{"compound": "M'-type LuTaO4", "method": "DFT (r2SCAN)", "remark": "without LO-TO splitting", "highest Γ-point phonon frequency [cm-1]": 821}
{"compound": "ZnSiN2", "space_group": "I-42d", "method": "DFT (r2SCAN)", "remark": "without LO-TO splitting", "highest Γ-point phonon frequency [cm-1]": 894}
{"compound": "K2HAsO4·6H2O", "space_group": "#9", "method": "DFT (r2SCAN)", "remark": "without LO-TO splitting", "highest Γ-point phonon frequency [cm-1]": 3572}
{"compound": "ordered BaZr0.125Ti0.875O3", "space_group": "#107", "method": "DFT (r2SCAN)", "remark": "has imaginary modes; without LO-TO splitting", "highest Γ-point phonon frequency [cm-1]": 801}
{"compound": "CsSbS6", "space_group": "#14", "method": "r²SCAN+rVV10", "remark": "without LO-TO splitting", "highest Γ-point phonon frequency [cm-1]": 487}
{"compound": "CaF2", "space_group": "#225", "method": "DFT (r2SCAN)", "remark": "without LO-TO splitting", "highest Γ-point phonon frequency [cm-1]": 328, "observed": "highest zone-centre phonon 323 cm⁻¹ (fluorite, single crystal, 300 K, Raman spectroscopy)"}
{"compound": "c-Na3SbS4", "method": "DFT (r2SCAN)", "remark": "without LO-TO splitting", "highest Γ-point phonon frequency [cm-1]": 377}
{"compound": "C7H7CaNO6", "space_group": "C2/c", "method": "r²SCAN+rVV10", "remark": "without LO-TO splitting", "highest Γ-point phonon frequency [cm-1]": 3473}
{"compound": "Ba4As2O", "space_group": "#107", "method": "r²SCAN+rVV10", "remark": "without LO-TO splitting", "highest Γ-point phonon frequency [cm-1]": 259}
{"compound": "half-Heusler LuNiBi", "space_group": "#216", "method": "DFT (r2SCAN)", "remark": "without LO-TO splitting", "highest Γ-point phonon frequency [cm-1]": 177}
{"compound": "Sr4Zr3O10", "space_group": "I4/mmm", "method": "DFT (r2SCAN)", "remark": "has imaginary modes; without LO-TO splitting", "highest Γ-point phonon frequency [cm-1]": 762}
{"compound": "α-SrBr2", "method": "r²SCAN+rVV10", "remark": "without LO-TO splitting", "highest Γ-point phonon frequency [cm-1]": 165}
{"compound": "6R-CaSi2", "space_group": "R-3m", "method": "DFT (r2SCAN)", "remark": "without LO-TO splitting", "highest Γ-point phonon frequency [cm-1]": 449, "observed": "highest zone-centre phonon 415 cm⁻¹ (layered Zintl phase, powder, Raman spectroscopy)"}
{"compound": "Rb3Mo2Br9", "space_group": "P63/mmc", "method": "r²SCAN+U+rVV10", "remark": "without LO-TO splitting", "highest Γ-point phonon frequency [cm-1]": 254}
{"compound": "Sm3MnGaS7", "space_group": "#173", "method": "DFT (r2SCAN)", "remark": "without LO-TO splitting", "highest Γ-point phonon frequency [cm-1]": 383}
{"compound": "Bi3InS6", "space_group": "#36", "method": "r²SCAN+rVV10", "remark": "without LO-TO splitting", "highest Γ-point phonon frequency [cm-1]": 337}
{"compound": "Dy2ZnS4", "space_group": "#62", "method": "DFT (r2SCAN)", "remark": "without LO-TO splitting", "highest Γ-point phonon frequency [cm-1]": 367}
{"compound": "YInSeS", "space_group": "#187", "method": "r²SCAN+rVV10", "remark": "without LO-TO splitting", "highest Γ-point phonon frequency [cm-1]": 287}
{"compound": "AlRhO3", "space_group": "#194", "method": "DFT (r2SCAN)", "remark": "without LO-TO splitting", "highest Γ-point phonon frequency [cm-1]": 718}
{"compound": "Ba3Rh(BO3)3", "space_group": "#148", "method": "DFT (r2SCAN)", "remark": "without LO-TO splitting", "highest Γ-point phonon frequency [cm-1]": 1281}
{"compound": "AgTiSnS4", "space_group": "#74", "method": "DFT (r2SCAN)", "remark": "has imaginary modes; without LO-TO splitting", "highest Γ-point phonon frequency [cm-1]": 356}
{"compound": "Ca6Sn2Ge", "space_group": "#189", "method": "DFT (r2SCAN)", "remark": "without LO-TO splitting", "highest Γ-point phonon frequency [cm-1]": 230}
{"compound": "Ca2MnCrN4", "space_group": "#59", "method": "DFT (r2SCAN)", "remark": "has imaginary modes; without LO-TO splitting", "highest Γ-point phonon frequency [cm-1]": 850}
{"compound": "GdCuO3", "space_group": "#62", "method": "DFT (r2SCAN)", "remark": "without LO-TO splitting", "highest Γ-point phonon frequency [cm-1]": 625}